Computed values

crystal, space group, case, method, remark, highest optical phonon frequency at Γ [cm⁻¹], expt.
rocksalt TiN, "Fm-3m, no. 225", +0.75% biaxial strain parallel to (001), DFT (PBEsol), without LO-TO splitting, 544, -
LiReO4, "Fd-3m, no. 227", -, SevenNet-l3i5 (machine-learned potential), without LO-TO splitting, 979, -
Pb2SSe, "P4/mmm, no. 123", -, SevenNet-0 (machine-learned potential), without LO-TO splitting, 69, -
Cd5ZnS6, "P3m1, no. 156", +0.5% biaxial strain parallel to (0001), DFT (PBEsol), without LO-TO splitting, 319, -
NbW5, "Cmmm, no. 65", -, PET-OMAD-S (machine-learned potential), without LO-TO splitting, 248, -
Cd7S3Se2Te2, "Imm2, no. 44", -, SevenNet-l3i5 (machine-learned potential), without LO-TO splitting, 262, -
Al3P2As, Pmm2, +2.4% shear strain between [001] and [100], GFN1-xTB (tight binding), without LO-TO splitting, 417, -
CsCl-type LiAg, Pm-3m, +1% uniaxial strain along [110], PET-OMat-S (machine-learned potential), without LO-TO splitting, 309, -
Ir3Al, Pm-3m, -, DFT (r2SCAN), without LO-TO splitting, 260, -
ScInN2, "P4/mmm, no. 123", uniaxial strain ∥ [001]: +1.5%, DFT (PBE), without LO-TO splitting, 468, -
MgSb2O6, P42/mnm, +3% biaxial strain in the (001) plane, DFT (PBE), without LO-TO splitting, 697, -
Cd2ZnS3, "Imm2, no. 44", 6 GPa, DFT (PBE), without LO-TO splitting, 342, -
galena (PbS), Fm-3m, "+2.4% uniaxial strain along [001], other dimensions held", revPBE, doubtful: the differences between the cells may be largely numerical noise or rounding; without LO-TO splitting, 58, unstrained PbS (Fm-3m): highest zone-centre phonon = 65 cm⁻¹ (at 300 K)
In2AlAs3, "Imm2, no. 44", constrained to the In2AlP3 lattice, DFT (PBEsol), without LO-TO splitting, 392, -
hexagonal close-packed Ru, -, -, DFT (PBEsol), without LO-TO splitting, 267, -
SrAgSF, P4/nmm, -3.6% uniaxial strain along [001], DFT (PBEsol), without LO-TO splitting, 311, -
ε-FeSi, "P213, no. 198", -, MACE-MPA-0 (machine-learned potential), without LO-TO splitting, 382, "highest zone-centre phonon = 454 cm⁻¹ (cubic B20, single crystal, 4 K, far-infrared reflectivity)"
YSc2N3, P-3m1, -, DFT (LDA), without LO-TO splitting, 627, -
ZnO, "P42/mmc, no. 131", -, rigid-ion Morse (force field), without LO-TO splitting, 793, "ZnO (P63mc): highest zone-centre phonon = 552 cm⁻¹ (the silent B1 mode, at 10 K, by inelastic neutron scattering, on a single crystal)"
HfTi2SiO8, "C2/m, no. 12", -, MACE-MPA-0 (machine-learned potential), without LO-TO splitting, 801, -
TiSi2O6, "C2, no. 5", -0.75% biaxial strain parallel to (001), rigid-ion Morse (force field), without LO-TO splitting, 1034, -
CdHgTe2, P3m1, "-3% uniaxial strain along [11-20], other dimensions held", PBEsol+D3, without LO-TO splitting, 177, -
TiSnO4, Pnc2, -, DFT (PBE), without LO-TO splitting, 752, -
YBaCuCrO5, "P4mm, no. 99", -, CHGNet 0.3.0 (machine-learned potential), without LO-TO splitting, 504, -
MgSnN2, "R3m, no. 160", +2% biaxial strain parallel to (11-20), PET-MAD-S 1.6 (machine-learned potential), without LO-TO splitting, 679, -
InGaS3, R3c, -, DFT (PBEsol), without LO-TO splitting, 347, -
Zn4S3Se, P3m1, -, RPBE, without LO-TO splitting, 310, -
Mg2GeHfO6, "R3, no. 146", -, SevenNet-0+D3(BJ) (machine-learned potential), without LO-TO splitting, 679, -
RbKCa2F6, "Fm-3m, no. 225", -, vdW-DF2, without LO-TO splitting, 470, -
Ni3Al, "Fm-3m, no. 225", 6 GPa, EAM (force field), without LO-TO splitting, 369, -
Li6CdCl8, "Fm-3m, no. 225", -, PET-MAD-S 1.6 (machine-learned potential), without LO-TO splitting, 398, -
CaAl2ZrO6, R32, -, MACE-MPA-0+D3(BJ) (machine-learned potential), without LO-TO splitting, 792, -